DFT results

With r2SCAN meta-GGA, we obtain for IrY3Na3O8 (#166) a hole mass (in the ab plane) of 3.3 m_e and a hole mass (along c) of 26 m_e. With r2SCAN meta-GGA, we obtain for Pb4Pu5 (#193) a states at Fermi level with spin-orbit coupling of 1.22 per eV per atom. With r2SCAN meta-GGA, we obtain for Cs2ReF6 (Fm-3m) an energy above hull of 14 meV/atom, a cohesive energy of 4.36 eV/atom, a density of 5.00 g/cm³ and a formation energy with spin-orbit coupling of -2.776 eV/atom. With r²SCAN+rVV10, we obtain for Ga2SbTe4 (#126) a bulk modulus of 22 GPa. With r2SCAN meta-GGA, we obtain for β1-AlCu3 a nearest neighbours (Cu–Al) of 2.50 Å and a nearest neighbours (Cu–Cu) of 2.50 Å. Calculations on PuNp2Ca3N6 (#12) with r2SCAN meta-GGA yield a magnetisation of 0.64 T and a spin polarisation at Fermi level of 100 %. Calculations on RbSn2Br5 (I4/mcm) with HSE06 hybrid DFT yield a calculated least direct gap of 3.25 eV, a calculated band gap with spin-orbit coupling of 2.95 eV and a calculated least direct gap with spin-orbit coupling of 3.15 eV. Experimentally, it has an optical gap of 3.08 eV (powder, 295 K, diffuse reflectance) and an optical gap of 3.2 eV (powder, optical spectroscopy). With HSE06 hybrid DFT, we obtain for NbCaO3 (#161) a calculated band gap of 0.00 eV. With r2SCAN meta-GGA, we obtain for Y6Mg2ON (Fm-3m) an electrons per atom (filled shells, Y 4d) of 2.1, a band centre from the Fermi level (filled shells, Y 4d) of -1.38 eV, an electrons per atom (filled shells, O 2p) of 4.9, a band centre from the Fermi level (filled shells, O 2p) of -5.96 eV, an electrons per atom (filled shells, N 2p) of 4.1 and a band centre from the Fermi level (filled shells, N 2p) of -3.88 eV. With r2SCAN meta-GGA, we obtain for AlBe4Np2Si3 (#115) a formation energy of -0.35 eV/atom. Calculations on ZrOSe (P213) with r2SCAN meta-GGA yield an energy above hull of 34 meV/atom, a cohesive energy of 6.31 eV/atom and a density of 6.19 g/cm³. Calculations on CoFe8 (#139) with r2SCAN meta-GGA yield a width of hyperbolic range of 0.00 eV and a mean interband ε2 from 800 to 2500 nm of 19. With r²SCAN shifted to the HSE06 gap, we obtain for ZnNa3B5O10 (#14) a refractive index at long wavelengths of 1.54, an electronic permittivity of 2.38, a refractive index at 589 nm of 1.55, a birefringence at long wavelengths of 0.028, a birefringence at 589 nm of 0.029 and a Abbe number of 71. Calculations on In5Br4Cl (R-3m) with r²SCAN+rVV10 yield a nearest neighbours (In–Cl) of 3.16 Å and a nearest neighbours (In–Br) of 3.27 Å. With r2SCAN meta-GGA, we obtain for La2Al3Si (Pmm2) a resistivity times mean free path along worst axis of 32.1 ×10⁻¹⁶ Ω m². With r2SCAN meta-GGA, we obtain for TiNbGaN (P-6m2) a states at the Fermi level per eV per atom of its element (Ti 3d) of 1.04, a states at the Fermi level per eV per atom of its element (Nb 4d) of 0.89, a states at the Fermi level per eV per atom of its element (Ga 4s) of 0.036, a states at the Fermi level per eV per atom of its element (Ga 4p) of 0.15 and a states at the Fermi level per eV per atom of its element (N 2p) of 0.099.